First-principles data

compound; symmetry; case; observed; functional; remark; result
fcc Pt; -; -; a = 3.92 Å (fcc); r2SCAN+rVV10; -; cell parameter a 3.925 Å
GaNb4S8; F-43m, cubic; -; -; BLYP; -; net magnetic moment μ 0.0 μ_B/atom
CaB6; Pm-3m; -; band gap 1.0 eV; HSE06+D3; -; calculated energy band gap 0.3 eV
Zr5Ge3; P6_3/mcm, hexagonal; -; -; revTPSS; -; net magnetic moment μ 0.0 μ_B/atom
Hf3Si2; P4/mbm, tetragonal; -; -; PET-OMat (a learned potential that was trained on PBE), at its own relaxed structure and not DFT's; -; average volume per atom 18 Å³ per atom
B1 CaTe; -; -; a = 6.356 Å (NaCl type, 298 K); vdW-DF-cx; -; cell parameter a 6.317 Å
Ba2YTaO6; Fm-3m; -; band gap 4.6 eV (powder, diffuse reflectance); GGA-PBEsol; -; calculated minimum direct energy gap 3.45 eV
beta-FeSO4; -; -; volume 11.81 Å³/atom (293 K, diffraction); GGA-PBEsol; -; average volume per atom 12 Å³ per atom
Ni3TeO6; R3, rhombohedral; -; -; vdW-DF-cx; -; net magnetic moment μ 0.2 μ_B/atom
Re2C; P6_3/mmc, hexagonal; -; -; vdW-DF2; -; formation enthalpy 0.1 eV per atom
K2EuGeSe5; P2_1/c, monoclinic; -; -; RPBE; it relaxed far from the starting structure; "cell parameter a 12.145 Å; unit cell dimension b 10.431 Å; lattice parameter c 9.248 Å; crystallographic angle β 90.36 deg"
Pb2O3; P2_1/c, monoclinic; -; -; rVV10; -; "cell parameter a 7.691 Å; unit cell dimension b 5.790 Å; lattice parameter c 7.916 Å; crystallographic angle β 112.76 deg"
Cr5Ge3; I4/mcm, tetragonal; -; a = 9.41, c = 4.78 Å (tetragonal); GGA-PBE; -; "cell parameter a 9.366 Å; lattice parameter c 4.747 Å"
zircon-type ScPO4; I41/amd; -; volume 10.43 Å³/atom (diffraction); r2SCAN+D3; -; average volume per atom 10 Å³ per atom
CsCl-type TiOs; -; -; a = 3.077 Å (B2); PBE+D3; -; cell parameter a 3.064 Å
Pb2NbO2(SeO3)2Cl; P2_1, monoclinic; on the r2SCAN structure; -; LC-ωPBE; -; calculated minimum direct energy gap 9.03 eV